Within GGA-PBEsol, ordered Cs0.4Li0.6At in C2/m is found to have an average volume per atom of 40.2 Å³ per atom. GaAlS3 in Cmc2_1 was studied in PET-OMat-S+D3(BJ) (machine-learned potential), where its average volume per atom equals 19.3 Å³ per atom. Within GGA-PBEsol, CaCoTeO5 in C2/c is found to have an average volume per atom of 12.9 Å³ per atom. Within PET-OMat-S (machine-learned potential), CaIr2O6 in P-31m is found to have an average volume per atom of 13.3 Å³ per atom. FeCo2Pd2 in P-1 was studied in PET-OMat-S (machine-learned potential), where its average volume per atom equals 13.0 Å³ per atom. Li2BeGe in Imm2 was studied in HSE, where its average volume per atom equals 12.2 Å³ per atom. VPd in P4/mmm was studied in GGA-PBEsol, where its average volume per atom equals 13.6 Å³ per atom. inverse perovskite Sr3SnO was studied in HSE, where its average volume per atom equals 27.4 Å³ per atom. YAgSeTe in C2/m was studied in MACE-MPA-0 (machine-learned potential), where its average volume per atom equals 27.8 Å³ per atom. Within GGA-PBEsol, YZnSn2 in P4/nmm is found to have an average volume per atom of 22.4 Å³ per atom. Within HSE, Cs4K4Te3Se in I4mm is found to have an average volume per atom of 46.2 Å³ per atom. Within MACE-MPA-0 (machine-learned potential), Ba3PdO4 in I4/mmm is found to have an average volume per atom of 19.1 Å³ per atom. YAl2In3Te6 in C2/m was studied in PET-OMAD-S (machine-learned potential), where its average volume per atom equals 28.8 Å³ per atom. IrO2 in P4_2/mnm was studied in MACE-MPA-0 (machine-learned potential), where its average volume per atom equals 11.1 Å³ per atom. As measured, IrO2 (P42/mnm) has a volume of 10.68 Å³/atom (diffraction). Sr4Mg3Ag in P4/mmm was studied in PET-OMAD-S (machine-learned potential), where its average volume per atom equals 33.2 Å³ per atom. Within WC, Pb2BaBN3 in P4/mmm is found to have an average volume per atom of 18.6 Å³ per atom.